As measured, GeTe (R3m) has an optical gap of 0.5 eV. Calculations on alpha-germanium monotelluride with HSE06 yield a calculated energy gap of 0.61 eV.

As measured, SiO2 (P42/mnm) has a volume of 7.75 Å³/atom (diffraction). With SCAN, we obtain for stishovite (silicon dioxide) a volume of 7.8 Å^3/atom.

With PBEsol, we obtain for monoclinic Ta8CN7 (space group Pm, no. 6) (+3% [100] uniaxial strain) a N(E) within ~0.4 eV of E_F of 0.307 states/eV per atom, an energy difference ΔE with respect to the unstrained lattice of 8.325 meV/atom and a σ (uniaxial, tension positive) of 6.755 GPa.

Calculations on Sc2InGaO6 (space group R3) (+1.5% biaxial strain in the (0001) plane, other dimensions held) with PW91 yield an energy difference ΔE with respect to the unstrained lattice of 6.268 meV/atom and a mean biaxial stress (tension positive) of 6.156 GPa.

Calculations on monoclinic ordered Ba0.5Ca0.5HfO3 (space group Pm, no. 6) with HSE06 yield a calculated lowest direct bandgap of 5.428 eV.

With LDA, we obtain for rhombohedral Li2ZrMoO6 (space group R-3, no. 148) a calculated energy gap of 2.11 eV.

Calculations on tetragonal Ga3N2Sb (space group I-4m2, no. 119) with PBEsol yield a volume of 16.2 Å^3/atom.

With PBEsol, we obtain for hexagonal LiNbBr3 (space group P63/mmc, no. 194) a volume of 32.0 Å^3/atom.

With PBE, we obtain for orthorhombic Ba2SnTiSe6 (space group Pmm2, no. 25) a D_calc of 4.868 g cm⁻³, an average nearest-neighbor distance ⟨d_NN⟩ of 2.672 Å, a length of lattice vector a of 4.939 Å, a cell length b of 9.984 Å, a lattice constant c of 6.330 Å and an average distance from the Sn site to its 6 nearest neighbors of 2.884 Å.

With PBEsol, we obtain for tetragonal SrCoNO2 (space group P4/mmm, no. 123) (under uniaxial strain of +2.4% in the [110] direction, other dimensions fixed) an average nearest-neighbor distance ⟨d_NN⟩ of 2.026 Å, a shortest Co–neighbor distance in the first coordination shell of 1.717 Å and a first-shell Co bond distance (max.) of 1.717 Å.

With PBEsol, we obtain for Mg2GaIn3O8 (space group R-3m) a lowest ω_opt(Γ) (< 0 if imaginary) of 85.13 1/cm.

With PET-OMat-S (machine-learned potential), we obtain for cubic Cd3MnO4 (space group Pm-3m, no. 221) (-1.5% [001] uniaxial strain) a volume of 13.1 Å^3/atom.

Calculations on Mn5Au4Si6 (space group Immm) with PBE yield an enthalpy of formation of -0.01 eV per atom.

With PBE+D3(BJ), we obtain for monoclinic MnZnAsCl (space group Cm, no. 8) an average electron effective mass of 3.00 m0.

With PBE, we obtain for monoclinic ordered TiSi0.5Ge0.5 (space group P2/m, no. 10) (-1.2% [100] uniaxial strain) a N(E) within ~0.2 eV of E_F of 0.582 states/eV per atom, an average v_F of 3.384 10⁵ m/s, an energy difference ΔE with respect to the unstrained lattice of 0.793 meV/atom and a σ (uniaxial, tension positive) of -1.549 GPa.

Calculations on tetragonal barium tritelluride (space group P-421m, no. 113) (-1.2% [100] uniaxial strain) with PET-OMat-S (machine-learned potential) (remark: without LO-TO splitting) yield a highest-frequency Γ mode without LO–TO splitting of 139 1/cm.

Calculations on orthorhombic ordered Ge0.25Si0.75O2 (space group Cmmm, no. 65) ((010) biaxial strain, ε = -1.5%) with PET-MAD-S 1.6 (machine-learned potential) (remark: without LO-TO splitting) yield a highest-frequency Γ mode without LO–TO splitting of 946 1/cm.

With r²SCANh, we obtain for tetragonal CaMnF4 (space group I4/mcm, no. 140) a calculated energy gap of 4.48 eV.

When SiC (P63mc) is measured, the density is 3.21 g/cm³ (mixed 4H and 6H, ceramic, sintered with 1.5 wt% C added, about 0.6 wt% O in powder) and a = 3.073, c = 10.05 Å (4H). Calculations on 4H-silicon carbide (space group P63mc, no. 186) with r2SCAN yield a D_calc of 3.222 g cm⁻³, an average nearest-neighbor distance ⟨d_NN⟩ of 1.884 Å, a length of lattice vector a of 3.078 Å, a lattice constant c of 10.08 Å and a min. NN distance for Si of 1.883 Å.

Calculations on monoclinic ordered AlSe0.25S0.75 (space group Pm, no. 6) with HSE06@PBE yield a calculated lowest direct bandgap of 2.641 eV.

Calculations on CdIn2GeO6 (space group P-6m2) with MACE-MPA-0 (machine-learned potential) yield a G_Hill of 27.46 GPa, an E_Hill of 74.04 GPa, a c11 of 188.0 GPa, a c12 of 152.1 GPa, a c13 of 44.70 GPa and a c33 of 62.08 GPa.

With PBEsol, we obtain for trigonal ordered CdS0.5Se0.5 (space group P3m1, no. 156) ((0001) biaxial strain, ε = +0.75%) a volume of 26.7 Å^3/atom.

With PBE, we obtain for tetragonal ScGaAlN3 (space group I4mm, no. 107) (remark: doubtful) a mean electronic dielectric constant ε_∞ of 9.306 and a static refractive index n(0) averaged over directions of 3.051.

Calculations on Sb2O3 (space group Pccn) (+1% biaxial strain in the (010) plane) with PBEsol yield a first-shell Sb bond distance (max.) of 2.060 Å and a relative change in the (010) interplanar spacing of -0.055 %.

Measurements on Cs2AgYCl6 (Fm-3m) find a = 10.698 Å (cubic elpasolite (K2NaAlF6 type)). With PBEsol, we obtain for cubic Cs2AgYCl6 (space group Fm-3m, no. 225) a D_calc of 3.798 g cm⁻³, an average nearest-neighbor distance ⟨d_NN⟩ of 2.840 Å, a length of lattice vector a of 10.57 Å and an average distance from the Ag site to its 6 nearest neighbors of 2.679 Å.

Calculations on InGaSb2 (space group Pmc21) with PBE yield a lowest ω_opt(Γ) (< 0 if imaginary) of 32.44 1/cm.

Calculations on a sheet of PtZrS4 with HSE06@PBE yield a calculated lowest direct bandgap of 2.174 eV.

With r2SCAN, we obtain for orthorhombic ordered Zr0.5Ti0.5N (space group Cmmm, no. 65) a first-shell Ti bond distance (max.) of 2.245 Å.

Calculations on tetragonal RuNi3Si8 (space group P4/mmm, no. 123) with MACE-MPA-0 (machine-learned potential) yield a bulk modulus of 167 GPa.

Calculations on VHfCN (space group P4/mmm) (on the lattice of TiHfCN) with RPBE yield a N(E) within ~0.2 eV of E_F of 0.812 states/eV per atom, an average v_F of 2.798 10⁵ m/s and a spin polarization around the Fermi energy of 67.26 %.

Calculations on In7GaP6As2 (space group Pm) with MACE-MPA-0+D3(BJ) (machine-learned potential) yield a volume of 25.8 Å^3/atom.

With r2SCAN, we obtain for SnSi4C3Ge2 (space group P3m1) (at 2.5 GPa) a N(E) within ~0.2 eV of E_F of 0.128 states/eV per atom.